Calculated properties

| formula | symmetry | theory | remark | volume [Å³/atom] | experiment |
|---|---|---|---|---|---|
| SrMn2As2 | P-3m1 | r2SCANh | - | 23.6 | - |
| baryte (BaSO$_{4}$) | - | revPBE+D3 | - | 14.8 | volume 14.45 Å³/atom (diffraction) |
| Rh$_{2}$Si | Pnma | hybrid DFT (HSE06) | - | 12.9 | - |
| type-I clathrate K$_{4}$Si$_{23}$ | - | SCAN | - | 20.0 | volume 20.24 Å³/atom (diffraction) |
| Cs3Sb2I9 | P-3m1 | vdW-DF3-opt2 | - | 44.6 | volume 46.04 Å³/atom (diffraction) |
| full-Heusler Ni2HfSn | Fm-3m | hybrid DFT (HSE06) | - | 15.1 | volume 15.19 Å³/atom (diffraction) |
| alpha-Sb$_{5}$O$_{7}$I | - | DFT-PBE | - | 21.3 | volume 19.20 Å³/atom (diffraction) |
| NiSO$_{4}$ | Cmcm | DFT-PBEsol | - | 10.5 | volume 10.68 Å³/atom (diffraction) |
| C14 HfAl2 | P63/mmc | OFR2 | - | 16.9 | - |
| 9R-BaRuO3 | R-3m | vdW-DF-cx | - | 13.5 | volume 13.78 Å³/atom (diffraction) |
| K$_{2}$SiO$_{3}$ | P2$_{1}$/c | revPBE | it relaxed far from the starting structure | 18.7 | volume 16.80 Å³/atom (diffraction) |
| C15 TaV$_{2}$ | - | SCAN | - | 14.7 | volume 15.29 Å³/atom (diffraction) |
| CaAlSiN$_{3}$ | Cc | HSEsol | - | 11.5 | - |
| ScCl$_{3}$ | R$\bar{3}$ | PBE+D3 | - | 25.8 | volume 26.11 Å³/atom (293 K, diffraction) |
| CuSO4 | Pnma | PBE0 | - | 11.6 | volume 11.36 Å³/atom (diffraction) |
| CoPS$_{3}$ | C2/m | RPBE | it relaxed far from the starting structure | 24.0 | - |
| NiCr$_{2}$O$_{4}$ | Fd$\bar{3}$m | DFT-PBEsol | - | 9.8 | volume 10.24 Å³/atom (302 K, diffraction) |
| matlockite-type PbBrF | - | vdW-DF3-opt2 | - | 22.1 | volume 22.10 Å³/atom (diffraction) |
| LuPd3 | Pm-3m | PBE0 | - | 16.8 | volume 16.43 Å³/atom (diffraction) |
| cubic CsSnCl$_{3}$ | Pm$\bar{3}$m | revPBE+D3 | - | 35.1 | volume 33.35 Å³/atom (diffraction) |
| ScRh$_{3}$ | Pm$\bar{3}$m | PBE+D3 | - | 14.6 | volume 14.81 Å³/atom (diffraction) |
| Re$_{3}$B | Cmcm | PBE0 | - | 12.2 | volume 12.21 Å³/atom (diffraction) |
| huntite-type GdFe$_{3}$(BO$_{3}$)$_{4}$ | - | PBE0 | - | 10.0 | volume 9.87 Å³/atom (297 K, diffraction) |
| olivine-type BeAl$_{2}$O$_{4}$ | - | MS2 | - | 8.1 | volume 8.14 Å³/atom (diffraction) |
| CsYHgSe$_{3}$ | Cmcm | r2SCAN+D4 | - | 31.4 | volume 30.65 Å³/atom (153 K, diffraction) |
| FeB-type YNi | - | HSE06+D3 | - | 18.8 | volume 20.34 Å³/atom (diffraction) |
| rutile-type CoF$_{2}$ | - | revPBE | - | 12.5 | volume 11.69 Å³/atom (diffraction) |
| geikielite (MgTiO$_{3}$) | R$\bar{3}$ | r2SCAN0 | - | 10.0 | volume 10.26 Å³/atom (diffraction) |
| BaLa$_{2}$In$_{2}$Se$_{7}$ | Pbam | optB86b-vdW | - | 27.4 | - |
| K$_{3}$SmGa$_{3}$B$_{12}$S$_{12}$I | P6$_{3}$22 | DFT (LDA) | - | 19.9 | volume 21.05 Å³/atom (293 K, diffraction) |
| Sc3CrO6 | R-3 | B3LYP | - | 11.6 | - |
| CrB | Cmcm | B3LYP | - | 8.5 | volume 8.55 Å³/atom (diffraction) |